Computed values

| Crystal | Space group | Case | Method | Theoretical E_gap [eV] | measured |
|---|---|---|---|---|---|
| monoclinic ordered BaPdSe₀.₅S₁.₅ | Pm, No. 6 | - | ωB97X | 5.65 | - |
| hexagonal YCu₃Ga₂ | P6₃/mmc, No. 194 | (101̄0)-oriented surface, 3.5 Å thin film | HSE06 | 0.00 | - |
| tetragonal Y₄NbN₅ | I4, No. 79 | (110)-oriented surface, 10.6 Å thin film | HSE06 | 0.00 | - |
| monoclinic Ru₂P₃N | Pm, No. 6 | - | HSE06 | 0.00 | - |
| rhombohedral titanium(IV) telluride | R3̄m, No. 166 | sheet, number of layers: 2 | HSE06+D3(BJ) | 0.00 | bulk TiTe2 (P-3m1): band gap 0 eV (metallic, no gap) |
| tetragonal Ti₄Ru₅Ga | P4/mmm, No. 123 | - | HSE12s | 0.00 | - |
| HfMoGe | Pnma | (001) surface, 16.5 Å film | HSE06 | 0.00 | - |
| orthorhombic VNi₃ | Pmmn, No. 59 | (100)-oriented surface, 8.1 Å thin film | HSE12s | 0.00 | - |